Simulation summary

Q: What does SCAN give for paraelectric antimony sulfoiodide?
A: The mean atomic volume is 31 A^3/atom.
Experimentally, it has a volume of 29.73 Å³/atom (diffraction).

Task: estimate the PBE+D3 result for Na₂SrGeS₄ (#161).
Answer: mean atomic volume 23 A^3/atom
When it is measured, the volume is 23.15 Å³/atom (296 K, diffraction).

Task: estimate the PBE+D3 result for UO (Fm-3m).
Answer: mean atomic volume 14 A^3/atom
Experimentally, it has a volume of 14.89 Å³/atom (diffraction).

Q: What does SCAN give for AgBiP₂S₆ (#2)?
A: The mean atomic volume is 23 A^3/atom.
Experiment gives it a volume of 21.67 Å³/atom (293 K, diffraction).

Task: estimate the PBEsol, at 300 K with vibrations, on the crystal relaxed again in that result for CeSn₃ (#221).
Answer: mean atomic volume 25 A^3/atom
When it is measured, the volume is 26.14 Å³/atom (diffraction).

Q: What does HSEsol give for cadmium silicon phosphide chalcopyrite?
A: The mean atomic volume is 21 A^3/atom.

Q: What does rev-vdW-DF2 give for alpha-PdSn₂?
A: The mean atomic volume is 22 A^3/atom.
When PdSn2 (I41/acd) is measured, the volume is 21.37 Å³/atom (diffraction).

Task: estimate the DFT (PBEsol) result for monoclinic B2S3 (P21/c).
Answer: mean atomic volume 21 A^3/atom
In the lab, it shows a volume of 20.04 Å³/atom (diffraction).

Task: estimate the B3LYP result for α-WB (I41/amd).
Answer: mean atomic volume 11 A^3/atom
Experiment gives WB (I41/amd) a volume of 10.27 Å³/atom (diffraction).

Q: What does DFT (PBE) give for orthorhombic YF3 (Pnma)?
A: The mean atomic volume is 13 A^3/atom.
Experimentally, it has a volume of 11.96 Å³/atom (diffraction).

Q: What does r2SCAN+D3 give for LaFe₄Sb₁₂ (#204)?
A: The mean atomic volume is 22 A^3/atom.

Q: What does r2SCAN+D4 give for TiRh (#123)?
A: The mean atomic volume is 15 A^3/atom.
Experiment gives it a volume of 14.95 Å³/atom (diffraction).

Task: estimate the r2SCAN+D4 result for Cs2CdGe3Se8 (P212121).
Answer: mean atomic volume 32 A^3/atom
Experiment gives it a volume of 31.10 Å³/atom (293 K, diffraction).

Q: What does RPBE give for ErBiW₂O₉ (#62)?
A: The mean atomic volume is 15 A^3/atom.
Experimentally, it has a volume of 13.79 Å³/atom (293 K, diffraction).

Task: estimate the BLYP result for YbB6 (Pm-3m).
Answer: mean atomic volume 10 A^3/atom

Task: estimate the DFT (PBE) result for SbF₃ (antimony trifluoride) (#40).
Answer: mean atomic volume 18 A^3/atom
As measured, it has a volume of 16.76 Å³/atom (diffraction).